DFT results

Ti₂ZrVGe₂ (P-4m2, #115) (under biaxial strain of -1% in the (001) plane) was studied in HSEsol (remark: without LO-TO splitting), where its ω_max(Γ) equals 359 cm⁻¹.
Zr3Cu (P4/mmm) was studied in r²SCAN, where its ΔHf equals -0.08 eV atom⁻¹.
KNa₂P (Pmmn, #59) (+1.5% biaxial (001) strain at constant perpendicular cell length) was studied in r²SCAN, where its frequency of the lowest Γ-point optical mode (negative values denote imaginary frequencies) equals 51.84 cm⁻¹.
Within PET-MAD-S 1.6 (machine-learned potential), CaPtN (P4₂/mmc, #131) is found to have a V/N of 16.9 Å³/atom.
Within r²SCAN, La₂FeAlO₆ (I4/m, #87) (under biaxial strain of +1.5% in the (001) plane) (remark: not the ground state; without LO-TO splitting) is found to have an ω_max(Γ) of 728 cm⁻¹.
Within OFR2, V₂CuS₄ (Imm2, #44) (P = 20 GPa) is found to have a N(E) within ~0.2 eV of EF of 0.600 states/eV per atom.
Within Stillinger-Weber (force field), ZnHgSe₂ (Cm, #8) (-1% [001] uniaxial strain) is found to have a frequency of the lowest Γ-point optical mode (negative values denote imaginary frequencies) of 51.09 cm⁻¹.
Within PET-OMat-S (machine-learned potential), MoGeSi (P4/mmm, #123) is found to have an elastic modulus C44 of 146.3 GPa, an isotropic Poisson ratio (VRH) of 0.184, a polycrystalline P-wave velocity of 6.963 km s⁻¹, a polycrystalline shear wave velocity of 4.335 km s⁻¹ and a θD^el of 584.1 K.
BaMgIn₃ (I4mm, #107) was studied in WC, where its V/N equals 28.6 Å³/atom.
Within LDA, Ag6As2O6SeS (R3) is found to have a V/N of 16.4 Å³/atom.
TaV2N (C2/m) was studied in r²SCAN, where its frequency of the lowest Γ-point optical mode (negative values denote imaginary frequencies) equals 176.0 cm⁻¹.
ZnO (-3% biaxial (10-10) strain at constant perpendicular cell length) was studied in LDA (remark: without LO-TO splitting), where its ω_max(Γ) equals 594 cm⁻¹. When unstrained ZnO (P63mc) is measured, the highest zone-centre phonon is 551.7 cm⁻¹ (single crystal, 10 K, inelastic neutron scattering).
Within TASK, GaN (shear strain of +6.75% between the [11-20] and [1-100] directions) is found to have a computed minimum direct band gap of 2.761 eV. In the lab, unstrained GaN (wurtzite, P63mc) shows a band gap of 3.45 eV (298 K).
Within LDA, HfTaS₃Se (P3m1, #156) is found to have a N(E) within ~0.2 eV of EF of 0.400 states/eV per atom.
SnMgSe₂ (P6₃mc, #186) (+1.6% [1-100] uniaxial strain) was studied in LDA, where its computed band gap equals 0.79 eV.
TiWC (Pmn2₁, #31) was studied in BEEF-vdW, where its V/N equals 12.6 Å³/atom.